orthorhombic TiB (space group Pnma) | DFT (r2SCAN) | volume: 10.6 Å³ per atom [measured: volume = 10.67 Å³/atom (diffraction)]
tetragonal ZnBaAsF (space group P4/nmm) | DFT (r2SCAN) | net moment: 0.00 μB per atom
monoclinic CoMoC$_{2}$O$_{4}$N$_{2}$H$_{8}$ (space group P2$_{1}$/c) | hybrid DFT (HSE06) | calculated least direct gap: 3.83 eV
rhombohedral Al$_{4}$CdAs$_{3}$PSe (space group R3m) | DFT (r2SCAN) | shear modulus: 38 GPa | Young's modulus: 97 GPa
(001)-oriented orthorhombic La$_{2}$Ba$_{2}$Se$_{5}$ surface (space group Cmce) | DFT (r2SCAN) | surface energy: 0.56 J/m²
orthorhombic BiLiO$_{3}$ (space group Pccn) | HSE06 with spin-orbit coupling | calculated band gap: 1.64 eV [measured: optical gap = 1.7 eV (diffuse reflectance)]
UPt8 (space group I4/mmm) | r2SCAN+rVV10 | shear modulus: 54 GPa | Young's modulus: 151 GPa
RhMo7Se16 (space group P1) | r2SCAN+rVV10 | shear modulus: 28 GPa | Young's modulus: 70 GPa
MgAgAs-type BiPtPr | r2SCAN+rVV10 | density: 11.30 g/cm³ | energy above competing phases: -91 meV/atom | states at Fermi level: 0.01 per eV per atom
cubic NiPtC$_{6}$N$_{6}$ (space group Fm$\bar{3}$m) | DFT (r2SCAN) | net moment: 0.00 μB per atom
Y12Co6Te (space group Im-3) | DFT (r2SCAN) | calculated band gap: 0.00 eV
(011)-oriented triclinic Pd$_{4}$Ge surface (space group P$\bar{1}$) | RPBE | work function: 4.72 eV